PBE+D3(BJ) predicts that an atomically thin sheet of BiSbTe3 (P2_1/m) (1-layer) has an electron affinity of 4.2 eV.
PBE0@PBE gives an atomically thin sheet of ordered W0.5Mo0.5S2 (Pmma) (4L) an electron affinity of 3.6 eV.
DFT (r2SCAN) predicts that the (001) surface of cubic PdSe2 (t_film = 6.2 Å) has an electron affinity of 5.2 eV. As measured, PdSe2 (Pbca) has an electron affinity of 4.35 eV (nanostructure, 10.5 nm thick nanosheet).
DFT (r2SCAN) gives the (11-20) surface of GaAlAs2 (P3m1) (10.0 Å film) an electron affinity of 3.9 eV.
DFT (PBE) gives the (10-10) surface of 2H-AlP (t_film = 13.4 Å) an electron affinity of 3.9 eV.
DFT (r2SCAN) gives the (11-20) surface of AgBrGaN (R3m) (t_film = 8.3 Å) an electron affinity of 5.5 eV.
HSE06@PBE predicts that the (10-10) surface of AlAs3GaIn (P6_3mc) (t_film = 10.6 Å) has an electron affinity of 3.7 eV.
LDA+SOC gives a sheet of WSSe (R3m) (2 layers) (remark: doubtful) an electron affinity of 4.9 eV.
PBE+D3(BJ) predicts that an atomically thin sheet of ordered In2S1.5Te1.5 (Cm) (2L) (remark: doubtful) has an electron affinity of 5.3 eV.
DFT (LDA) predicts that the (100) surface of CsPbBr3 (I4/mcm) (8.3 Å film) has an electron affinity of 4.0 eV.
HSE06@PBE predicts that a (110)-oriented film of InP (roughly 10 Å in thickness, outermost P sites occupied by N) has an electron affinity of 5.0 eV.
DFT (PBEsol) predicts that the (010) surface of HfS3Sn (Pnma) (t_film = 7.4 Å) has an electron affinity of 4.4 eV.
DFT (PBEsol) gives the (0001) surface of α-quartz GeO2 (P3_121) (t_film = 7.6 Å) an electron affinity of 5.5 eV.
DFT (LDA) predicts that the (11-20) surface of ordered ZnS0.4Te0.6 (R3m) (t_film = 8.2 Å) has an electron affinity of 3.7 eV.
DFT (PBEsol) gives the (11-20) surface of TlBiSeTe (R3m) (8.7 Å film) an electron affinity of 3.8 eV.
HSE06@PBE gives the (11-20) surface of wurtzite CdS (P63mc) (8.3 Å film) an electron affinity of 4.0 eV. Experiment gives CdS (P63mc) an electron affinity of 4.5 eV (approximate value).
DFT (LDA) gives an atomically thin sheet of orthorhombic GeSe (2L) an electron affinity of 3.8 eV. In experiments on GeSe (Pnma), the electron affinity is 4.27 eV (ionisation energy less the band gap).
DFT (PBE) predicts that the (001) surface of rutile-type O2Si (t_film = 6.7 Å) has an electron affinity of 4.6 eV. Experimentally, O2Si (amorphous) has an electron affinity of 0.9 eV (300 K, approximate).
DFT (PBE) predicts that the (11-20) surface of B2NP (R3m) (t_film = 7.3 Å) has an electron affinity of 4.8 eV.
DFT (PBE) predicts that the (11-20) surface of CuInS2 (P6_3/mmc) (t_film = 9.8 Å) has an electron affinity of 4.6 eV. When CuInS2 (chalcopyrite, I-42d) is measured, the electron affinity is 4.04 eV.
DFT (r2SCAN) gives an atomically thin sheet of AlCl4Cr3O4 (remark: doubtful) an electron affinity of 4.6 eV.
DFT (PBE) predicts that the (100) surface of ordered Sn0.5Si0.5O2 (P-42_1m) (t_film = 8.9 Å) has an electron affinity of 5.6 eV.
DFT (LDA) predicts that a sheet of InSe (R3m) (2 layers) has an electron affinity of 4.9 eV. Experimentally, InSe (layered, R3m) has an electron affinity of 4.45 eV (few layers).
r2SCAN+D3(BJ) predicts that a sheet of Sb4SeTe5 (C2/m) (1 layer) has an electron affinity of 4.3 eV.
PBE0@PBE gives the (010) surface of PbS2Zn (Cm) (t_film = 3.8 Å) (remark: doubtful: the cells may differ in a second way, such as a distortion that only some of them made, so their differences needn't come from the stated change) an electron affinity of 2.3 eV.
HSE06@PBE gives the (11-20) surface of BiLaS3 (P3m1) (t_film = 4.6 Å) an electron affinity of 3.7 eV.
rev-vdW-DF2 gives a sheet of SnBiSbTe4 (R3m) (2 layers) (remark: doubtful) an electron affinity of 4.6 eV.
DFT (PBEsol) predicts that the (010) surface of alpha-Bi2O3 (t_film = 16.2 Å) has an electron affinity of 3.0 eV.
r2SCAN+D3(BJ) predicts that a sheet of Sb2SeTe2 (R3m) (1 layer) (remark: doubtful) has an electron affinity of 4.0 eV.
DFT (PBEsol) predicts that the (001) surface of orthorhombic NaO4Cl (Cmcm) (3.6 Å film) has an electron affinity of 1.9 eV.
DFT (PBE) gives the (100) surface of O3SnZn (C2/m) (t_film = 19.0 Å) an electron affinity of 5.6 eV.
DFT (LDA) predicts that the (110) surface of Na2PS3 (C2/m) (t_film = 16.7 Å) has an electron affinity of 2.1 eV.